Calculated properties

ytterbium hexaboride (YbB6) (Pm-3m) by vdW-DF-cx => longitudinal speed of sound 6.78 km/s, transverse speed of sound 3.72 km/s, Debye temperature 515 K; vs measured: Debye temperature 265 K (298 K, from elastic constants, derived from measured elastic constants)
rhombohedral potassium iodate by r2SCAN0 => calculated least direct gap 4.90 eV; vs measured: KIO3 (P1): optical gap 4.02 eV (single crystal, 298 K, optical absorption edge)
filled skutterudite LaFe4Sb12 by DFT-LDA => magnetic moment 0.00 μB per atom
chalcopyrite zinc silicon arsenide by HSE06 hybrid DFT => static dielectric constant 11.9
orthorhombic LuFeO3, at the r2SCAN+U geometry by LAK => calculated band gap 2.13 eV; vs measured: optical gap 2.06 eV (taking the gap as direct, at an unstated temperature, from a Tauc plot of absorbance, on a powder)
antimony(V) oxide (Sb2O5) (C2/c) by revPBE => volume 12.4 Å³ per atom; vs measured: volume 11.37 Å³/atom (diffraction)
gamma-cesium lead triiodide by r2SCAN-L => formation energy -1.16 eV per atom; vs measured: formation enthalpy -538.9 kJ/mol (solution calorimetry in DMSO)
orthorhombic I (Cmce) by r2SCAN meta-GGA => lattice constant a 7.768 Å, lattice constant b 4.603 Å, lattice constant c 9.814 Å; vs measured: a = 4.78, c = 9.77 Å (on the paper's own axes)
selenium(IV) oxide (SeO2) (P42/mbc) by rVV10 => formation energy -0.76 eV per atom; vs measured: formation enthalpy -53.9 kcal/mol (298 K)
Mn3 S12 Sb4 Sm2 (C2/m) by HSE06 hybrid DFT (remark: 4f levels left out) => calculated band gap 1.75 eV; vs measured: optical gap 1.5 eV
Cs2 Hg3 I8 (Cm), structure relaxed with r2SCAN+rVV10 by G₀W₀@r2SCAN => calculated band gap 3.30 eV
Al4 Ba1 Se7 (Pc) by optB86b-vdW => formation energy -1.13 eV per atom
Cs1 Cu1 S6 (P-1) by r2SCAN meta-GGA => lattice constant a 7.301 Å, lattice constant b 10.864 Å, lattice constant c 11.273 Å, cell angle α 74.45 degrees, cell angle β 84.77 degrees, cell angle γ 77.93 degrees
Na1 S2 Yb1 (R-3m) by HSEsol (remark: in its own antiferromagnetic order) => magnetic moment 0.00 μB per atom; vs measured: saturation moment per atom 0.4 μB (in a saturating field, in the basal plane, high-field magnetization)
Ge3 Sc5 (P63/mcm) by r2SCAN+D3 => volume 19.8 Å³ per atom
Cu2 Ni1 Sn1 (Fm-3m) by r2SCAN meta-GGA => formation energy 0.08 eV per atom; vs measured: Cu2 Ni1 Sn1 (alloy, Fm-3m): formation enthalpy -56.39 kJ/mol (298 K, tin solution drop calorimetry)